Calculated properties

We ran BLYP on Ba2 Ge1 Si3 Sr2 Zn4 (I4mm, #107) (remark: doubtful: it includes the strain energy of another functional's geometry) and found that its ΔE<sub>f</sub> is -0.36 eV/atom. We ran r²SCAN on Au1 Ni2 W1 (I-4m2, #119) and found that its mass density is 15.55 g/cm³, its average nearest-neighbor distance ⟨d<sub>NN</sub>⟩ is 2.582 angstrom, its a is 3.652 angstrom, its unit-cell parameter c is 7.979 angstrom and its average of the 12 shortest interatomic distances from the Au site is 2.664 angstrom. When delafossite LaCuO<sub>2</sub> is calculated with PET-OMAD-S (machine-learned potential), the mean atomic volume is 18.0 Å³/atom. Experiment gives it a volume of 18.10 Å³/atom (diffraction). We ran MS0 on Ir1 Nb3 Ru2 (P4/mmm, #123) and found that its ΔE<sub>f</sub> is -0.33 eV/atom. We ran r²SCAN on Ag1 S1 Se1 Y1 (Cmm2, #35) (uniaxially strained by +0.75% along [010]) (remark: without LO-TO splitting) and found that its highest Γ-point phonon frequency is 298 1/cm. When cubic rubidium magnesium trichloride is calculated with WC (remark: without LO-TO splitting), the highest Γ-point phonon frequency is 291 1/cm. When Al1 In5 P4 Sb2 (P3m1, #156) (uniaxially strained by -1.5% along [1-100]) is calculated with r²SCAN, the a is 4.231 angstrom, the unit-cell parameter c is 21.14 angstrom, the mass density is 4.858 g/cm³, the average nearest-neighbor distance ⟨d<sub>NN</sub>⟩ is 2.566 angstrom, the d<sub>min</sub>(Al–first shell) is 2.363 angstrom and the maximum distance from Al to its first-shell neighbors is 2.547 angstrom. When ZrGa2 (Cmcm) is calculated with GGA-PBEsol, the density of states N(E) averaged over approximately E<sub>F</sub> ± 0.2 eV is 0.601 states/eV per atom. When Al1 Ba2 Bi1 O6 (Fm-3m, #225) is calculated with GGA-PBEsol, the min. optical phonon freq. at Γ (imag. as negative) is 80.26 1/cm. When titanium(III) nitride (P6<sub>3</sub>/mmc, #194) is calculated with MS-B86bl, the ΔE<sub>f</sub> is -1.51 eV/atom. In experiments on TiN (rock-salt, Fm-3m), the formation enthalpy is -332.2 kJ/mol, or -1.722 eV/atom (298 K). When ZrV2C2 (Immm) is calculated with LDA, the mean atomic volume is 11.9 Å³/atom. When N2 Sn1 Ti3 (P6<sub>3</sub>/mmc, #194) is calculated with MS-PBEl (remark: doubtful: it includes the strain energy of another functional's geometry), the ΔE<sub>f</sub> is -1.25 eV/atom. We ran PET-MAD-S 1.6 (machine-learned potential) on Ag1 Bi2 Cu1 In2 (F222, #22) and found that its mean atomic volume is 23.6 Å³/atom. When As1 Ga2 In3 N4 (R3m, #160) is calculated with GGA-PBEsol, the min. optical phonon freq. at Γ (imag. as negative) is 41.74 1/cm. We ran MACE-MPA-0 (machine-learned potential) on Se3 Ta2 (P2<sub>1</sub>/m, #11) (+2.4% biaxial strain parallel to (100)) (remark: without LO-TO splitting) and found that its highest Γ-point phonon frequency is 239 1/cm. We ran SG4 on Zr2Au2GaAl (P-6m2) and found that its ΔE<sub>f</sub> is -0.64 eV/atom. When Al3 As2 P1 (Imm2, #44) (under an applied pressure of 4 GPa) is calculated with GGA-PBEsol (remark: without LO-TO splitting), the highest Γ-point phonon frequency is 445 1/cm. We ran r²SCAN on silver aluminum ditelluride (I-42d, #122) and found that its a is 6.369 angstrom, its unit-cell parameter c is 12.10 angstrom, its mass density is 5.278 g/cm³, its average nearest-neighbor distance ⟨d<sub>NN</sub>⟩ is 2.675 angstrom, its d<sub>min</sub>(Ag–first shell) is 2.796 angstrom and its maximum distance from Ag to its first-shell neighbors is 2.796 angstrom. When it is measured, a = 6.3 Å (chalcopyrite, 300 K). When lithium bisulfide (Ama2, #40) is calculated with HSE, the ΔE<sub>f</sub> is -0.85 eV/atom. In the lab, LiHS (phase not stated) shows a formation enthalpy of -254.4 kJ/mol. When tetrataenite (NiFe) (uniaxially strained by -3% along [100]) is calculated with GGA-PBEsol, the min. optical phonon freq. at Γ (imag. as negative) is 211.4 1/cm. We ran optB86b-vdW on Ce2 Co3 Fe1 P4 (C222, #21) and found that its net magnetization is 0.17 Bohr magnetons per atom. When Ba1 Cu2 Ge2 Lu1 (P-3m1, #164) is calculated with GGA-PBEsol, the basal-plane resistivity scaling figure of merit (ρ<sub>0λ</sub>) is 21.00 10⁻¹⁶ Ω m², the c-axis resistivity–mean free path product is 29.41 10⁻¹⁶ Ω m², the Poisson's ratio (Voigt–Reuss–Hill average) is 0.241, the isotropic aggregate V<sub>P</sub> is 4.104 km/s, the transverse sound velocity v<sub>t</sub> of the polycrystalline aggregate is 2.396 km/s and the Θ<sub>D</sub> (elastic) is 287.3 K. We ran vdW-DF3-opt2 on NaHf2N3 (P-3m1) (+0.5% biaxial strain in the (0001) plane) and found that its calculated E<sub>g</sub>^dir is 2.590 eV. We ran HSE on N6 Nb1 Ti5 (P-3m1, #164) and found that its density of states N(E) averaged over approximately E<sub>F</sub> ± 0.4 eV is 0.340 states/eV per atom. We ran r²SCAN on LaPt2In2B (P4/mmm) and found that its min. optical phonon freq. at Γ (imag. as negative) is -79.31 1/cm. We ran r²SCAN on B2 Ir2 Sr1 (Fddd, #70) and found that its ΔE<sub>f</sub> is -0.73 eV/atom. We ran r²SCAN on Mg1 S2 Te4 Zn5 (P3m1, #156) and found that its mass density is 4.887 g/cm³, its average nearest-neighbor distance ⟨d<sub>NN</sub>⟩ is 2.513 angstrom, its a is 4.193 angstrom, its unit-cell parameter c is 20.66 angstrom and its average of the 4 shortest interatomic distances from the Zn site is 2.550 angstrom. When TiPt6Pd (P4/mmm) (at 10 GPa) is calculated with HSE, the mean atomic volume is 14.4 Å³/atom. We ran r²SCAN+D3(BJ)-ATM on H5 K1 Na2 Zn1 (Immm, #71) (-1.5% biaxial strain parallel to (001)) and found that its static dielectric constant is 12.3. When ScHf2Zr2 (C2/m) is calculated with HSE, the density of states N(E) averaged over approximately E<sub>F</sub> ± 0.4 eV is 1.075 states/eV per atom and the highest Γ-point phonon frequency of the simulation cell is 193.6 1/cm. When Pt1 S3 Se1 Ti1 (P3m1, #156) (+0.8% biaxial strain parallel to (0001)) is calculated with LDA, the mean atomic volume is 18.4 Å³/atom. When Ge1 Pb1 Si4 (Cm, #8) is calculated with LDA, the density of states N(E) averaged over approximately E<sub>F</sub> ± 0.2 eV is 0.049 states/eV per atom.